At the r²SCAN level, RbKPb2As2 (P3m1) shows a calculated largest Eg near the Fermi energy of 0.552 eV and a calculated HOMO-LUMO gap of 0.552 eV.
At the HISS level, the neutral S vacancy (site 6 of 6) in PbCdS2 (P1) (24-atom simulation cell) shows a calculated largest Eg near the Fermi energy of 1.492 eV and a calculated HOMO-LUMO gap of 1.492 eV.
According to evGW0@r2SCAN, Pt substituting for Hf in tetragonal SrHfO3 (I4/mcm) (25% Pt) has a calculated largest Eg near the Fermi energy of 4.149 eV and a calculated HOMO-LUMO gap of 4.149 eV. As measured, undoped SrHfO3 (cubic perovskite, Pm-3m) has a band gap of 6.1 eV.
At the DD-RSH-CAM level, Rb2CdFCl3 (Immm) shows a calculated largest Eg near the Fermi energy of 7.388 eV and a calculated HOMO-LUMO gap of 7.388 eV.
At the GGA-PBEsol level, neutral antisite P on the As sublattice (next to 1 Ga and 3 In) in In3Ga4P5As2 (Cm) (42-atom simulation cell) (remark: doubtful: it relaxed to a cell whose proportions differ from the given one's by over 8%) shows a calculated largest Eg near the Fermi energy of 0.418 eV and a calculated HOMO-LUMO gap of 0.418 eV.
At the HSE level, Zn substituting for Cd in CdSiP2 (I-42d) (10% Zn) shows a calculated largest Eg near the Fermi energy of 2.021 eV and a calculated HOMO-LUMO gap of 2.021 eV. In the lab, undoped CdSiP2 (chalcopyrite, I-42d) shows a band gap of 2.2 eV (0 K).
At the HSE level, S replacing O (site 2 of 7) in Pb4Zr3TiO12 (Cm) (4.17% S-doped) shows a calculated largest Eg near the Fermi energy of 3.046 eV and a calculated HOMO-LUMO gap of 3.046 eV.
According to SCAN0, Ta replacing Zr in Rb2ZrCl4Br2 (I4/m) (site fraction 1/4) (remark: doubtful) has a calculated largest Eg near the Fermi energy of 2.700 eV. Experiment gives undoped Rb2ZrCl4Br2 (alloy, Fm-3m) an optical gap of 3.78 eV (optical band gap).